Simulation summary

compound & symmetry & case & theory & theoretical minimum direct band gap [eV] & experimental value \\
\hline
β-CsCl(001) & - & 13.8 Å thick & HSE06@PBE & 5.961 & bulk CsCl (CsCl type, Pm-3m): band gap = 8.3 eV (mostly low-temperature values) \\
MgSiO3 & R3c & - & PBE & 5.020 & MgSiO3 (enstatite, Pbca): band gap = 8.8 eV (300 K, normal-incidence specular reflectance) \\
InP(110) & - & 4.2 Å thick & HSE06@PBE & 2.513 & bulk InP (F-43m): band gap = 1.35 eV (300 K) \\
zircon-type YAsO4 & #141 & - & HSE06@PBE & 6.013 & - \\
cubic KBH4(110) & #216 & 9.4 Å thick & HSE06 & 6.440 & - \\
hexagonal NaSnN(11-20) & #186 & 5.0 Å thick & HSE06@PBE & 1.523 & - \\
Pb2SSe & Pmn21 & (100) surface, 4.3 Å film & HSEsol & 2.372 & bulk PbS0.5Se0.5 (alloy, Fm-3m): band gap = 0.33 eV (300 K) \\
chalcopyrite ZnSiP2 & - & - & HSE06@PBE & 2.052 & smallest direct gap = 2.98 eV (chalcopyrite, A transition, pseudodirect material) \\
delafossite CuGaO2(11-20) & #166 & 8.9 Å thick & PBEsol & 0.707 & bulk CuGaO2 (Pna21): band gap = 1.47 eV (powder, diffuse reflectance absorption edge) \\
tetragonal SiO2 & #82 & - & PBE & 5.677 & SiO2 (P42/mnm): optical gap = 8.75 eV (single crystal, 290 K, optical absorption threshold) \\
PbSO3 & P21/m & (010) surface, 8.0 Å film & HSE06@PBE & 3.697 & - \\
trigonal ordered Mg0.5Zn0.5S0.75Se0.25 & #156 & - & PBEsol & 1.899 & - \\
trigonal LiSbTe2 & #164 & - & HSE06 & 1.112 & - \\
LiAlO2 & P41212 & (001) surface, 9.4 Å film & HSE06@PBE & 5.454 & - \\
rhombohedral Ga2AsBi(11-20) & #160 & 8.5 Å thick & PBEsol & 0.638 & - \\
MgSnO3 & - & (0001) surface slab, ≈10 Å thick, Mg → Zn substitution at the outermost Mg sites & HSEsol & 4.078 & - \\